Simulation summary

Compound	Space group	measured	Functional	Result
cesium copper hafnium selenide (CsCuHfSe$_3$)	Cmcm, orthorhombic	-	DFT (r2SCAN)	magnetization M 0.00 μB/atom
scandium aluminum telluride (ScAl$_3$Te$_6$)	P$\bar{3}$1c, trigonal	-	r²SCAN+rVV10	magnetization M 0.00 μB/atom
OsAsP	Pmn2$_1$, orthorhombic	-	DFT (r2SCAN)	heat of formation -0.44 eV per atom
Pd-Pt-Pb compound PdPt$_3$Pb$_4$	P6$_3$/mmc, hexagonal	-	DFT (r2SCAN)	theoretical density 14.19 g/cc; energy relative to competing phases 0 meV atom⁻¹; cohesive energy of the solid 4.36 eV per atom; DOS(E$_F$) 0.45 per eV per atom
2H-TaS$_2$	-	formation enthalpy = -354 kJ/mol, or -1.223 eV/atom (powder, Kubaschewski's thermochemical tables)	r²SCAN+rVV10	heat of formation -1.21 eV per atom
NH4CuF3	I4/mcm	-	DFT (r2SCAN)	magnetization M 0.00 μB/atom
ZnNi4O6	Cmcm	-	DFT (r2SCAN)	theoretical density 6.55 g/cc; energy relative to competing phases 80 meV atom⁻¹; cohesive energy of the solid 4.53 eV per atom; DOS(E$_F$) 0.18 per eV per atom
Mg-Pt-Au compound Mg$_7$Pt$_{23}$Au$_4$	Cmmm, orthorhombic	-	DFT (r2SCAN)	theoretical density 17.22 g/cc; energy relative to competing phases 9 meV atom⁻¹; cohesive energy of the solid 5.11 eV per atom; DOS(E$_F$) 0.83 per eV per atom
calcium scandium thorium oxide (Ca$_3$Sc$_8$ThO$_{16}$)	P2$_1$, monoclinic	-	DFT (r2SCAN)	atomic volume 11.9 Å^3/atom
Mn-Fe-Ir compound MnFe$_5$Ir$_2$	P4/mmm, tetragonal	-	DFT (r2SCAN)	maximum atomic magnetic moment μ$_{max}$ 3.84 μ_B; magnetic polarization J 1.25 T; absolute DOS spin polarization at E$_F$ 49 %; min(E$_{non}$-FM) − E$_{FM}$ -8 meV per magnetic atom
yttrium indium nitride (Y$_7$InN$_7$)	P4/mmm, tetragonal	-	DFT (r2SCAN)	magnetization M 0.00 μB/atom
ordered MgTe$_{0.2}$Se$_{0.8}$(01$\bar{1}$8)	R3m, rhombohedral	-	r²SCAN+rVV10	surface energy 0.70 J m-2